Crystal & Space group & Case & Theory & Remark & Volume [Å³/atom] & lab value \\
\hline
CsRb2At3 & P-3m1, #164 & biaxially strained by +1% in the (0001) plane & LDA & - & 51 & - \\
Cs2ZnGeCl6 & Fm-3m, #225 & - & r2SCAN & doubtful: two programs disagree under PBEsol & 27 & - \\
LiO2Cl & Cmcm, #63 & - & LDA & doubtful: it relaxed to a cell whose proportions differ from the given one's by over 8% & 12 & LiO2Cl (P42/ncm): volume 14.35 Å³/atom (293 K, diffraction) \\
HfNb2VC4 & P4/mmm & - & PBEsol & - & 11 & - \\